Computed values

At the MACE-MPA-0 (machine-learned potential) level, Al$_{3}$GaZn$_{2}$O$_{8}$ (Cm) (under uniaxial strain of +1% in the [010] direction) shows a strain-induced change in total energy of 0.488 meV per atom and an axial stress under uniaxial loading (tensile positive) of 1.507 GPa.
According to r²SCAN, SiGeP$_{2}$O (P2$_{1}$) has a volume of 19.2 A^3/atom.
According to HSE06@PBE, In$_{3}$Ru (P4$_{2}$/mnm) (under uniaxial strain of +1.5% in the [001] direction) has a calculated electronic band gap of 0.67 eV.
At the PBE level, GaAlO3 (R-3) (+2.4% biaxial strain in the (10-10) plane) shows a strain-induced change in total energy of 12.85 meV per atom and an avg. in-plane stress (+ = tension) of 8.945 GPa.
At the MACE-MPA-0 (machine-learned potential) level, Sn$_{3}$Sr (Pm$\bar{3}$m) (in the SrPb$_{3}$ lattice) shows a bulk elastic modulus of 24 GPa.
At the PET-OMAD-S (machine-learned potential) level, TiTaAl6 (Cmmm) shows a min. optical phonon freq. at Γ (imag. as negative) of 124.0 1/cm.
At the PBE level, NbLaPb$_{2}$O$_{6}$ (C2/m) shows a volume of 15.9 A^3/atom.
According to r²SCAN, Ge$_{3}$SiO$_{8}$ (R$\bar{3}$) (under biaxial strain of -1% in the (10$\bar{1}$0) plane) has a volume of 8.2 A^3/atom.
In experiments on Sn (I41/amd), the shear modulus is 20.6 GPa (β (tetragonal)), the Young's modulus is 53 GPa (tetragonal (white tin)), the C11 is 72 GPa (β, 301 K) and the C12 is 61.56 GPa (white tin, single crystal, 288 K). According to r²SCAN, white tin (Sn) has an electronic density of states near the Fermi level (within about 0.2 eV) of 0.447 states/eV per atom, a ⟨v$_{F}$⟩ of 13.26 10⁵ m/s, a Hill shear modulus of 22.67 GPa, an E$_{VRH}$ of 59.75 GPa, a c$_{11}$ of 77.68 GPa and a c$_{12}$ of 56.42 GPa.
At the PBE level, CdAu$_{4}$K$_{2}$S$_{4}$ (Ibam) (under biaxial strain of +1% in the (010) plane) shows a harmonic average of the effective mass of holes over crystal directions of 1.589 mₑ.
At the PBE level, orthorhombic NiGe (under biaxial strain of +1.5% in the (001) plane) shows an electronic density of states near the Fermi level (within about 0.2 eV) of 0.297 states/eV per atom, a strain-induced change in total energy of 4.263 meV per atom and an avg. in-plane stress (+ = tension) of 3.268 GPa.
At the PBE0@PBE level, TaNbO5 (C2/m) shows a calculated smallest direct gap of 4.533 eV.
According to r²SCAN, B2 ZnNi (remark: without LO-TO splitting) has a top zone-centre optical mode of 250 1/cm.
At the PBE level, AlNaSi (P4/nmm) shows a min. optical phonon freq. at Γ (imag. as negative) of 100.2 1/cm.
When SiO2 (P6422) is measured, the volume is 13.23 Å³/atom (diffraction). According to BKS (force field), β-quartz SiO$_{2}$ has a volume of 13.8 A^3/atom.
At the PBE level, BaCaTi2O6 (Amm2) shows a calculated smallest direct gap of 2.579 eV.